| Formula | Space group | System | Functional | Remark | Computed band gap [eV] | observed |
|---|---|---|---|---|---|---|
| NbAs | I41md | +5.4% shear strain between [100] and [001] | TASK | - | 0.00 | unstrained NbAs (I41md): band gap = 0 eV (metallic, no gap) |
| La2TeSeH2 | P-6m2 | on the lattice of Lu2TeSeH2 | PBEsol | - | 1.27 | - |
| LaNbO6Sr2 | I4/m | - | RS-DDH | - | 5.22 | - |
| In5Al2As4Sb3 | R3m | - | HISS+SOC | doubtful: so small a gap may close between the k-points | 0.09 | - |
| CTaTi | Cm | using the TaVC cell parameters | r²SCAN+SOC | - | 0.00 | - |
| AgGa4InS3Se4Te | Cm | - | mTASK | - | 1.66 | - |
| AgNi3 | C2/m | - | HSEsol | - | 0.00 | - |
| Ag2AuZr | I4/mmm | - | HSE06 | - | 0.00 | - |
| barium orthoplumbate | Pbam | - | HSE12 | - | 3.12 | Ba2PbO4 (tetragonal, I4/mmm): band gap = 1.7 eV (powder) |
| Ba2LaNbO6 | C2/m | -1% [100] uniaxial strain | LC-ωPBE | - | 10.09 | - |
| AlCu2GeLa2 | P-6m2 | - | HSEsol | - | 0.00 | - |
| Ba2Cd2OP2 | I4/mmm | - | SCAN | doubtful: the gap is so narrow that the bands may be crossed or inverted | 0.02 | - |
| BGa2N2P | Imm2 | - | HSE06 | - | 2.20 | - |
| Cl6K3Sc | R-3 | - | HSE06 | - | 5.85 | - |
| BaSr | Cmmm | - | PBEsol | - | 0.00 | - |
| Cl6Cs2Si | Fm-3m | - | evGW@r²SCAN | - | 7.28 | - |
| Ag2S2Se2SiZn | Fmm2 | - | r²SCAN+rVV10 | - | 0.94 | - |
| PdP2 | C2/c | - | HSEsol | - | 0.95 | band gap = 0.65 eV |
| AlF6KRb2 | P-3m1 | - | DD-r²SCANH+SOC | - | 11.96 | - |
| O4Sn3Sr | P-62c | using the BaSn3O4 cell parameters | DD-r²SCANH+SOC | - | 3.27 | - |
| In3GaN2SbP | Cm | - | HSE06 | - | 0.00 | - |
| SbScSe3 | P21/m | -2% [100] uniaxial strain | TASK | - | 1.17 | - |
| Cd2CuInSe4 | Cm | - | HSE12s | - | 0.93 | Cd2CuInSe4 (alloy, F-43m): band gap = 1.05 eV |
| Hf2N4NbV | P3m1 | using the Hf2TaNbN4 cell parameters | rev-vdW-DF2 | - | 0.00 | - |
| AlGa3In3Sb7 | R3m | - | HSE06 | - | 0.28 | - |
| cinnabar (mercury(II) sulfide) | P3221 | biaxially strained by -1.5% in the (10-10) plane | HSE06+D3(BJ) | - | 2.17 | unstrained HgS (cinnabar (alpha), P3121): band gap = 2.1 eV (direct) |
| In2AlN3 | P-3m1 | +1.6% biaxial strain in the (0001) plane | r2SCAN | - | 1.41 | - |
| C4V3Zr | Pm-3m | - | HSE06 | - | 0.00 | - |
| H2PbS | Cm | - | r²SCANh | - | 2.40 | - |
| BaFNiP | P4/nmm | +1.6% biaxial strain in (001), no Poisson relaxation | HISS | - | 0.00 | - |
| AuNiSb | F-43m | - | PBEsol+DMFT | - | 0.00 | - |
| BCuHg2S4 | I-4 | [100] axis strained by +1.5%, remaining dimensions unchanged | WC | doubtful: the gap is so narrow that the bands may be crossed or inverted | 0.04 | - |